Calculated properties

Calculations on Al2GaPAs2 (Imm2) with rev-vdW-DF2 yield a calculated bandgap of 1.5 eV.

With optPBE-vdW, we obtain for Ru2NiAl3 (P4/mmm) a volume per atom of 13 Å³/atom.

Calculations on rocksalt InAs (Fm-3m) with r2SCAN yield an a-axis lattice constant of 5.686 Å, a mass per unit volume of 6.854 g/cc, a nearest-neighbor distance averaged over all atoms of 2.843 Å, a shortest center-to-vertex distance in the As coordination polyhedron of 2.843 Å and a longest As–neighbour distance in the first coordination sphere of 2.843 Å. As measured, InAs (F-43m) has a density of 5.66 g/cm³ (300 K).

Calculations on Na2TlScCl6 (P4/mmm) with r2SCAN yield a formation energy from the elements of -1.7 eV/atom.

Calculations on RbNiO6I (P312) (at 4.5 GPa) with HSE06+BSE yield a median of the energy distribution of optical transitions of 5.319 eV.

Calculations on ScMnS3 (Pnma) with HSE06 yield a net magnetic moment μ of 0.8 μB per atom.

With HISS, we obtain for CoIn2 (Fddd) a DOS within ~0.4 eV of EF of 0.385 states/eV per atom.

With HSE12, we obtain for Ca2LaPt2PdGa3 (Amm2) (at 3 GPa) a DOS within ~0.2 eV of EF of 0.390 states/eV per atom.

With r2SCAN, we obtain for Hf3Ti3GeSi2 (P-62m) an a-axis lattice constant of 7.021 Å, a c of 3.644 Å, a mass per unit volume of 8.622 g/cc and a nearest-neighbor distance averaged over all atoms of 2.659 Å.

With r2SCAN, we obtain for VFe2Al (Fm-3m) (+0.5% biaxial strain in the (001) plane) a calculated Eg^dir of 0.471 eV.

Calculations on HfSn3S5Te3 (P3m1) with rev-vdW-DF2 yield a DOS within ~0.4 eV of EF of 0.322 states/eV per atom.

With WC, we obtain for VGe2 (I4/mmm) a DOS within ~0.2 eV of EF of 0.435 states/eV per atom and a Fermi velocity averaged over the Fermi surface of 4.779 10⁵ m/s.

With r2SCAN, we obtain for TiV15 (Pm-3m) a volume per atom of 13 Å³/atom.

Calculations on RbSeO2F (P2_1/m) (+1.6% biaxial strain in the (001) plane) with PBEsol (remark: doubtful) yield a mh* (harmonic average over directions) of 3.829 m0.

With PBEsol, we obtain for Ca4PSe2Cl (I4/mmm) a volume per atom of 25 Å³/atom.

With SevenNet-0 (machine-learned potential), we obtain for Sn2GeSi (I-42d) a formation energy from the elements of 0.1 eV/atom.

Calculations on AgSnBi (P4/nmm) with PBEsol (remark: doubtful) yield an energy relative to the F-43m ordering of -5.543 meV per atom.

Calculations on delafossite AgInO2 (-2% biaxial strain in the (11-20) plane) with HSE06 yield an a-axis lattice constant of 3.266 Å, a c of 18.53 Å, a mass per unit volume of 7.275 g/cc, a nearest-neighbor distance averaged over all atoms of 2.073 Å, a shortest center-to-vertex distance in the In coordination polyhedron of 2.147 Å and a longest In–neighbour distance in the first coordination sphere of 2.181 Å. Experiment gives unstrained AgInO2 (3-layer polytype, R-3m) a = 3.277, c = 18.887 Å (powder XRD).

Calculations on Sc2HfZr3Zn6 (I4mm) (-2% biaxial strain in the (001) plane) with r2SCAN yield a volume per atom of 18 Å³/atom.

Calculations on CS2 (Cmce) (+4.5% biaxial strain in the (010) plane) with DSH yield a calculated bandgap of 6.2 eV.

With PBEsol, we obtain for Ti2CoNiSi2 (R3m) (+3% biaxial strain in the (0001) plane, other dimensions held) a total energy per atom referenced to zero strain of 25.76 meV per atom and a half-trace of the in-plane stress tensor (compression negative) of 9.012 GPa.

With r2SCAN, we obtain for LiLa2TaO6 (P2_1/c) a volume per atom of 13 Å³/atom.

With PET-OMAD-S (machine-learned potential), we obtain for AgAlO2 (P6_3/mmc) (-1.2% biaxial strain in the (11-20) plane) a total energy per atom referenced to zero strain of 4.294 meV per atom and a half-trace of the in-plane stress tensor (compression negative) of -5.331 GPa.

With r²SCAN+rVV10, we obtain for Mn4C (Pm-3m) a DOS within ~0.2 eV of EF of 0.673 states/eV per atom, a spin polarization around the Fermi energy of -40.66 % and a maximum site-projected spin moment of 3.991 μ_B.